We ran GGA-PBEsol on a 2D form of Hg$_{3}$AsSe$_{4}$I (remark: doubtful) and found that its electron affinity is 3.88 eV. We ran PET-OMat-S (machine-learned potential) on KSbP$_{2}$O$_{8}$ (No. 148) and found that its volume is 14.9 Å³/atom. We ran DFT-LDA on InGaAsSb (No. 160) (at the lattice parameters of InGaPSb) and found that its density of states within about 0.2 eV of the Fermi level is 0.113 states/eV per atom. When Mn$_{2}$HgSn (No. 47) is calculated with GGA-PBE (remark: not the ground state), the formation energy is 0.29 eV/atom. We ran MACE-MPA-0 (machine-learned potential) on NbTi$_{3}$Si$_{2}$Ge$_{2}$ (No. 47) and found that its volume is 15.8 Å³/atom. When Ni (Fm-3m) is measured, the saturation moment per atom is 0.62 μB (experimental value quoted from the CRC Handbook). We ran GGA-PBE on fcc Ni (FM ordering) and found that its net magnetic moment is 0.63 μB/atom. When unstrained BAs (zinc blende, F-43m) is measured, the highest zone-centre phonon is 698 cm⁻¹ (single crystal, 294 K, Raman spectroscopy). When BAs (No. 194) (+1% (0001) biaxial strain, out-of-plane dimension fixed) is calculated with rev-vdW-DF2 (remark: without LO-TO splitting), the highest zone-center phonon frequency is 781 cm-1. When ZnSiAs$_{2}$ (No. 122) (at the lattice parameters of CdSiAs$_{2}$) is calculated with DFT-LDA, the hole mass (harmonic mean over directions) is 0.062 m_e. When In4PAsSb2 (Cm) (+1% biaxial strain in the (001) plane) is calculated with PBE+D3(BJ) (remark: doubtful), the density of states within about 0.2 eV of the Fermi level is 0.035 states/eV per atom. We ran HSE06@PBE on Cs$_{2}$Zn$_{3}$N$_{2}$Se (No. 191) and found that its calculated band gap is 1.02 eV. As measured, Te (P3121) has a volume of 33.94 Å³/atom (diffraction). We ran GGA-PBE on trigonal Te (No. 152) and found that its volume is 35.0 Å³/atom. When CdGeNAs (P3m1) is calculated with r²SCAN, the calculated band gap is 0.32 eV. When KNiP$_{3}$O$_{9}$ (No. 146) is calculated with revTPSS, the largest spin moment on one atom is 1.689 μB. We ran r²SCAN on Au$_{3}$Cu$_{3}$Sn$_{2}$ (No. 38) and found that its density of states within about 0.2 eV of the Fermi level is 0.258 states/eV per atom. When Fe$_{2}$PtNi (No. 47) is calculated with EAM (force field), the volume is 11.8 Å³/atom. When MgMn$_{7}$O$_{8}$ (No. 8) is calculated with PBE+U, the largest spin moment on one atom is 4.550 μB. When RuNbO$_{4}$ (No. 65) (uniaxial strain ∥ [100]: +3.6%, transverse dimensions constant) is calculated with GGA-PBE, the density of states within about 0.2 eV of the Fermi level is 0.805 states/eV per atom. When Ge$_{2}$CO$_{6}$ (No. 21) is calculated with GGA-PBE, the volume is 13.3 Å³/atom. When TaNbO$_{5}$ (No. 63) is calculated with GGA-PBEsol (remark: doubtful: it includes the strain energy of another functional's geometry), the formation energy is -2.66 eV/atom. When Al$_{2}$Ga$_{2}$PAs$_{3}$ (No. 6) is calculated with DFT-LDA, the formation energy is -0.41 eV/atom. When B2 TiCu (No. 221) is calculated with r²SCAN (remark: doubtful: it includes the strain energy of another functional's geometry), the energy relative to the C2/m structure is -111.7 meV/atom. When Al$_{2}$NP (No. 187) is calculated with PBE+D3(BJ), the mean electron effective mass is 0.13 m_e. When Ge$_{2}$ZrTiO$_{6}$ (No. 107) is calculated with GGA-PBE (remark: doubtful), the lattice constant c is 9.509 Å. We ran GGA-PBEsol on IrRhCu$_{6}$ (No. 187) (biaxial ε$_{∥}$ = +2.4%, (0001) plane) and found that its strain normal to the (0001) plane is -1.831 %.